Q: What does r2SCAN+D3(BJ) give for triclinic C16H24B2P2 [P-1]?
A: The harmonic mean of the directional hole effective masses is 2.124 m_0.

Task: estimate the GGA-PBEsol result for cubic manganese aluminum (MnAl) [Pm-3m].
Answer: DOS within ~0.2 eV of EF 1.065 states/eV per atom, mean magnitude of the group velocity on the Fermi surface 2.594 10⁵ m/s, spin polarization around the Fermi energy -83.56 % and largest atomic spin magnetic moment 1.835 μB
Measurements on MnAl (τ, P4/mmm) find an ordered moment of 1.94 μB (for Mn).

Q: What does rev-vdW-DF2 give for trigonal TiPbC2 [P3m1] (in the GePbC2 lattice)?
A: The DOS within ~0.4 eV of EF is 0.273 states/eV per atom.

Task: estimate the AM05+U result for orthorhombic Na3PuO4 [Fmmm] ((001) biaxial strain, ε = +3.6%).
Answer: largest atomic spin magnetic moment 3.633 μB

Q: What does GGA-PBEsol give for cubic V6SnSi [Pm-3]?
A: The Poisson's ratio νH in the Hill approximation is 0.346, the polycrystalline longitudinal sound velocity is 6.342 km/s, the vt (polycrystal) is 3.074 km/s and the θD from elastic constants is 430.4 K.

Task: estimate the GGA-PBEsol result for orthorhombic InAlPAs [Pmm2] (under 3 GPa pressure) (remark: doubtful).
Answer: εs 12.6

Task: estimate the HSE06 result for Sr2PdPtAu2Al4 [Amm2] (on the lattice of Ca2PdPtAu2Al4).
Answer: DOS within ~0.2 eV of EF 0.419 states/eV per atom

Task: estimate the GGA-PBEsol result for Na2CaHfTe4 [P2/m] (+2% biaxial strain in the (010) plane).
Answer: V/N 30.5 Å3/atom

Task: estimate the r²SCAN result for Sc3GaN4 [P-6m2].
Answer: crystallographic density Dx 4.192 g/cm3, average nearest-neighbor distance 2.111 Å, unit-cell edge length a 3.655 Å, lattice parameter c 8.922 Å and average nearest-neighbor distance at the 4-coordinate Sc site 2.134 Å

Q: What does PET-OMAD-S (machine-learned potential) give for trigonal NaLi2LaP2 [P-3m1] (remark: without LO-TO splitting)?
A: The ω_max(Γ) is 382 cm⁻¹.

Q: What does r2SCAN+rVV10 give for α-CF4 [C2/c]?
A: The V/N is 11.9 Å3/atom.
As measured, it has a volume of 13.28 Å³/atom (diffraction).

Task: estimate the PBEsol+DMFT result for triclinic C10H14FeN4O12 [P-1] (under 4 GPa pressure).
Answer: largest persistent d-electron local moment in the paramagnet 3.848 μB and largest instantaneous d-shell moment m_inst 3.873 μB

Q: What does r²SCAN give for orthorhombic VRhCoIr [Pmmm] (+1.6% biaxial strain parallel to (001), zero out-of-plane strain)?
A: The DOS within ~0.2 eV of EF is 0.579 states/eV per atom, the mean magnitude of the group velocity on the Fermi surface is 4.187 10⁵ m/s and the direction-averaged in-plane stress σip (positive for tension) is 10.07 GPa.

Q: What does GGA-PBEsol give for Sr2VGeO6 [Fm-3m] (+1.5% shear strain between [001] and [110])?
A: The DOS within ~0.2 eV of EF is 0.425 states/eV per atom, the spin polarization around the Fermi energy is 100 %, the largest atomic spin magnetic moment is 0.966 μB, the elastic strain energy is 0.986 meV/atom and the shear component of the stress tensor is 1.899 GPa.

Q: What does r²SCAN give for Ti7CoCu8 [Pmm2] (-3% uniaxial strain along [001])?
A: The DOS within ~0.4 eV of EF is 0.630 states/eV per atom, the elastic strain energy is 4.401 meV/atom and the axial stress under uniaxial loading (tensile positive) is -3.405 GPa.

Q: What does LDA give for triclinic C5H9Br4Hg2NO2 [P1] (in the C5H9Cl4Hg2NO2 lattice)?
A: The electron effective mass is 0.73 m_0.